Simulation summary

1. Zr2CuAuGa2 [P3m1]: HSE06 calculated band gap with SOC 0.00 eV
2. Rb2TlPuSe4 [#10]: r2SCAN+rVV10 calculated band gap with SOC 0.00 eV
3. NiRhTe4 [#10]: r2SCAN+rVV10 calculated band gap with SOC 0.00 eV
4. Y2IrPtC [#123]: r2SCAN calculated band gap with SOC 0.00 eV
5. RbTlSb [#12]: HSE06 calculated band gap with SOC 0.00 eV
6. Cu3Bi [#221]: HSE06 calculated band gap with SOC 0.00 eV
7. BaMg2Au3 [Cmcm]: r2SCAN calculated band gap with SOC 0.00 eV
8. LaY2Sb3 [#164]: r2SCAN+rVV10 calculated band gap with SOC 0.00 eV
9. Y3CoIn3Sn2 [#189]: r2SCAN calculated band gap with SOC 0.00 eV
10. SrPtZn4 [#187]: r2SCAN calculated band gap with SOC 0.00 eV
11. MgHfIn2 [#123]: r2SCAN calculated band gap with SOC 0.00 eV
12. Sr3Mg7Au4 [C2/m]: r2SCAN calculated band gap with SOC 0.00 eV
13. YIrB4 [#65]: r2SCAN calculated band gap with SOC 0.00 eV
14. Ag6Au2Al [#12]: r2SCAN calculated band gap with SOC 0.00 eV
15. InH4F [#15]: HSE06 calculated band gap with SOC 0.00 eV
16. YbPdGe [Imm2]: r2SCAN calculated band gap with SOC 0.00 eV [observed: band gap = 0 eV (a metal, no gap)]
17. RhCu2Au [#123]: r2SCAN calculated band gap with SOC 0.00 eV
18. Sr8PtGa2 [C2/m]: r2SCAN+rVV10 calculated band gap with SOC 0.00 eV
19. HgSnS [P21/m]: HSE06 calculated band gap with SOC 0.00 eV
20. Ti5IrGa2 [#139]: r2SCAN calculated band gap with SOC 0.00 eV
21. CaHfSb2 [R3m]: HSE06 calculated band gap with SOC 0.00 eV
22. Pt4InSn12 [#204]: r2SCAN calculated band gap with SOC 0.00 eV
23. LiLuSn [#186]: HSE06 calculated band gap with SOC 0.00 eV
24. Ir2AuSi4 [#166]: r2SCAN calculated band gap with SOC 0.00 eV